Calculated properties

1. O4 Rh1 Ta1 [#109]: PBEsol (remark: doubtful) electron effective mass 2.97 m_e
2. Bi4 I4 S3 Se1 [#6]: r²SCAN (remark: doubtful) harmonic average of the effective mass of holes over crystal directions 2.772 m_e
3. SnPbGe2Se4 [Pm], neutral Pb vacancy, 32-atom cell, from the pure elements: LDA ΔEf 2.41 eV
4. 3R-CaSi2: PBEsol V/N 21.9 Å³ per atom [experiment: CaSi2 (P-3m1): volume 22.25 Å³/atom (diffraction)]
5. α-MoO3 [#62], nanosheet, 1L: rev-vdW-DF2 cleavage energy Ecl 0.28 J/m2
6. (100) ordered W0.5Mo0.5Si2 surface [#12], 7.9 Å slab: PBEsol workfunction 4.49 eV
7. B2 NiAl [#221], In substitutional on Al (In_Al), 1 of 16 replaced: LDA ΔE_sub 1.49 eV
8. ZrTi3S5O3 [Amm2]: PBE+U (remark: doubtful: the cell and its end members may not have kept one structure) formation energy referenced to the Cmmm phases of ZrTi3O8 and ZrTi3S8 123.9 meV/atom
9. Hg2 K3 Sb3 Zn1 [#155]: PET-OMat-S (machine-learned potential) Voigt–Reuss–Hill shear modulus 12.57 GPa, Young's modulus E in the Hill approximation 31.46 GPa, highest phonon frequency at q = 0 for the cell used in the calculation 184.6 cm-1, formation energy referenced to the P-6m2 phases of KHgSb and KZnSb 2.740 meV/atom, Poisson's ratio from the Hill-averaged bulk and shear moduli 0.251, polycrystalline longitudinal sound velocity 2.766 km s⁻¹
10. B20 CoSi [P213], Mn substituting for Co, 1 in 16: PBE (remark: doubtful: the moment doesn't fit the electron count, so bands are partly filled on this k-mesh) total magnetic moment per cell 1.738 μ_B, largest local spin magnetic moment μ_spin 0.617 μ_B
11. rutile-type RuO2: LAK V/N 10.8 Å³ per atom [experiment: volume 10.45 Å³/atom (diffraction)]
12. NaLiCuW2O8 [P1]: PBE total magnetic moment per atom 0.08 μB per atom
13. ordered AlP0.5As0.5 [#31]: LDA (remark: doubtful) harmonic average of the effective mass of holes over crystal directions 0.445 m_e
14. ordered WS0.75Se1.25 [#156], As substitutional on Se (As_Se) (site 3 of 5), 1 of 15 replaced: rev-vdW-DF2 (remark: doubtful) total magnetic moment per cell 0.182 μ_B, largest local spin magnetic moment μ_spin 0.025 μ_B
15. wurtzite InN [P63mc], (11-20) surface, 7.1 Å film: HSE06+D3(BJ) calculated band gap Eg 1.28 eV [experiment: bulk InN (wurtzite, P63mc): band gap 0.7 eV (298 K, approximate)]
16. (100) α-cristobalite GeO2 surface, 7.4 Å slab: PBE calculated lowest direct bandgap 2.737 eV [experiment: bulk GeO2 (rutile, P42/mnm): band gap 4.68 eV]
17. Ga3 In1 Se2 Te2 [#156], neutral In-on-Te antisite (In_Te) (next to 3 Ga), 32 atoms/cell: PBE+D3 (remark: doubtful) total magnetic moment per cell 0.134 μ_B, largest local spin magnetic moment μ_spin 0.033 μ_B
18. B2 TiRu [Pm-3m], neutral Ru vacancy, 32-atom cell, Ti-rich: PBEsol ΔEf 1.31 eV
19. InGaPAs [P3m1], Pb substituting for In, 1 in 9: PET-OMat-S+D3(BJ) (machine-learned potential) ΔE_sub 1.28 eV
20. Cs2 Se3 Si1 [#12]: HSEsol calculated largest spacing between adjacent energy levels near the Fermi level 3.058 eV, calculated HOMO-LUMO energy gap ΔEHL 3.058 eV
21. (100) As1 Cu1 Si1 Zr1 surface [#129], 3.6 Å slab: PBEsol density of states within about 0.2 eV of the Fermi energy 0.663 states/eV per atom
22. (001) Bi2 In2 Ni3 surface [#12], 10.2 Å slab: PBEsol workfunction 4.27 eV
23. (100) ordered Si0.5Ge0.5 surface [#119], H-passivated thin film, t = 5.9 Å: PBEsol z_max − z_min of the non-H nuclei in the slab 3.914 Å, d_min (non-H atoms only) 2.346 Å
24. phenacite-type Ge3N4, neutral interstitial F (F_i), N-rich environment, 28 atoms per supercell: r²SCAN+D3(BJ) (remark: doubtful: it includes the strain energy of another functional's geometry) ΔEf -0.67 eV